Benchmark for Eu2O3 (C2/m)

Shear modulus: calculated: r²SCAN 53.6 GPa | expt.: 58.4 GPa (polycrystal, sonic resonance)
Density: calculated: r²SCAN 7.99 g/cm³ | expt.: 7.95 g/cm³ (monoclinic, theoretical density); 7.951 g/cm³ (B-type, monoclinic, theoretical (fully dense))
Young's modulus: calculated: r²SCAN 140 GPa | expt.: 147.7 GPa (polycrystal, sonic resonance)
Bulk modulus: calculated: r²SCAN 122 GPa | expt.: 140 GPa (powder, pressure-volume equation of state); 159 GPa (give or take 9, by x-ray diffraction under pressure)
Formation energy: calculated: r²SCAN -3.109 eV/atom | expt.: -1651 kJ/mol, or -3.423 eV/atom (formation enthalpy, powder, 298 K, solution and combustion calorimetry); -1641.4 kJ/mol, or -3.4024 eV/atom (formation enthalpy, B-type, 298 K); -1648 kJ/mol, or -3.416 eV/atom (formation enthalpy, α monoclinic); -1651.4 kJ/mol, or -3.4231 eV/atom (formation enthalpy, monoclinic, 298 K)
Highest zone-center phonon (calculated without LO-TO splitting): calculated: r²SCAN 511 cm⁻¹ | expt.: 579 cm⁻¹ (single crystal, Raman scattering)
Poisson's ratio: calculated: r²SCAN 0.31 | expt.: 0.26 (polycrystal, 94% dense, sonic resonance)
Cohesive energy: calculated: r²SCAN 5.69 eV/atom | expt.: 5.69 eV per atom (monoclinic, atomization enthalpy at 298 K, thermochemical cycle)